First-principles data

With RPBE, we obtain for YBCO (Ba2YCu3O7) a formation energy of -1.65 eV atom⁻¹. Experimentally, Ba2YCu3O7 (Pmmm) has a formation enthalpy of -2660 kJ/mol (solution calorimetry).